Calculated properties

Formula & Space group & System & lab value & Theory & Volume [Å³/atom] \\
\hline
B2 RhAl & Pm-3m & -1% biaxial strain in the (111) plane & - & DFT (r2SCAN) & 13 \\
Mg-Sc-Rh-Sn compound MgScRhSn & F$\bar{4}$3m & - & - & HISS & 18 \\
wolframite-type indium vanadate & P2/c & - & InVO4 (Cmcm): volume = 13.53 Å³/atom (diffraction) & DFT (r2SCAN) & 11 \\
ordered Ga$_{0.75}$Al$_{0.25}$P$_{0.5}$As$_{0.5}$ & Pmm2 & at 0.5 gigapascals & - & DFT (LDA) & 21 \\
tantalum disilicide & Cmcm & - & TaSi2 (P6422): volume = 14.47 Å³/atom (diffraction) & DFT (r2SCAN) & 15 \\
W-Co-Al compound W$_2$Co$_3$Al & Cmmm & (001) in-plane biaxial strain of -1.2% & - & r2SCAN+SOC & 12 \\
β-beryllium oxide & - & +0.5% axial strain in the [001] direction & unstrained BeO (P42/mnm): volume = 6.97 Å³/atom (diffraction) & PET-MAD-S 1.6 (machine-learned potential) & 7 \\
copper(I) dicyanamide & Cmcm & - & - & rVV10 & 13 \\